Simulation summary

Formula	Space group	System	Method	Remark	Result	experimental value
Cu2 Si2 U1	P4/nmm	ε_biax = +3% in the (100) plane	GGA-PBEsol	-	mean density of states in a window of roughly ±0.2 eV centred on E_F 1.593 states/eV per atom; spin polarization ratio near the Fermi energy 79.94 %; maximum local spin moment 1.952 μB; strain energy 16.29 meV atom⁻¹; average of the two in-plane principal stresses (tension taken as positive) 5.410 GPa	unstrained Cu2 Si2 U1 (I4/mmm): ordered moment 2 μB (for U, neutron powder diffraction)
Cl1 H1 Rb2	P4/mmm	-	GGA-PBEsol	-	enthalpy of formation -1.06 eV atom⁻¹	-
Bi2 Mg1 O4	C2/m	-	r2SCAN+rVV10	-	atomic volume 14.1 A^3/atom	-
Zr2Al2C3	C2/m	-	r²SCAN	-	atomic volume 13.0 A^3/atom	-
FePtNiCu	I-4m2	-	vdW-DF2	-	enthalpy of formation -0.12 eV atom⁻¹	-
hexagonal La₂O₂S	-	ε_biax = +1.5% in the (0001) plane	r²SCAN	-	strain energy 4.684 meV atom⁻¹; average of the two in-plane principal stresses (tension taken as positive) 2.568 GPa	-
C₄H₁₀N₄O₂	P2₁/c	-	vdW-DF-cx	-	computed energy band gap 4.32 eV	-
As1 Co1 Rh2	I4/mmm	fixed Rh₂CoSb cell	r²SCAN	-	mean density of states in a window of roughly ±0.2 eV centred on E_F 0.466 states/eV per atom; Fermi velocity averaged over the Fermi surface 4.533 10⁵ m/s; spin polarization ratio near the Fermi energy 6.62 %; maximum local spin moment 2.101 μB; orbital moment m_orb of the most strongly magnetic element 0.078 μB	-
Ce1 Cl6 Cs2	P-3m1	-	SG4	-	G_H 4.70 GPa; aggregate Young's modulus Y (VRH) 12.08 GPa; C11 20.08 GPa; C12 6.68 GPa; C13 4.59 GPa	-
Ta2WMo5	I4/mmm	-	HSE	-	computed energy band gap 0.00 eV	-
Mn2 Zn3 Zr1	P4/mmm	ε_biax = -1% in the (001) plane	GGA-PBEsol	-	net magnetization 0.00 Bohr magnetons per atom	-
CsRbMnCl4Br2	I-4m2	on the lattice of CsKMnCl4Br2	TASK	-	maximum local spin moment 3.399 μB	-
Ba1 N3 Ru1	Pmc2₁	-	vdW-DF-C09	doubtful: it includes the strain energy of another functional's geometry	enthalpy of formation -0.53 eV atom⁻¹	-
RbCuF6	R-3m	-	r²SCAN	-	enthalpy of formation -1.60 eV atom⁻¹	-
Cu4 Pt3	R3m	-	r²SCAN	-	lattice constant a 2.697 Å; c-axis lattice parameter 44.71 Å; ρ_calc 14.84 g cm⁻³; mean nearest-neighbor separation 2.579 Å; minimum first-shell coordination distance d_min of Pt 2.630 Å; largest Pt–ligand distance in the first coordination shell 2.899 Å	-
O2 P2 Se3 Sr2	C2/m	-	HSE	-	atomic volume 21.5 A^3/atom	-